rhombohedral Cs₃Mo₂Br₉ (R3m, No. 160) by r2SCAN+U → average volume per atom 35.5 A^3/atom; vs experimental value: Cs3Mo2Br9 (P63/mmc): volume = 33.06 Å³/atom (diffraction)
triclinic VN₃S₂Cl₂ (P1̄, No. 2) by r2SCAN+rVV10 → average volume per atom 18.8 A^3/atom
hexagonal SrBeSiO₄ (P6₃, No. 173) by HSE06 → calculated band gap 6.13 eV
K3Au3BiSb (R3m) by r²SCAN → average volume per atom 31.0 A^3/atom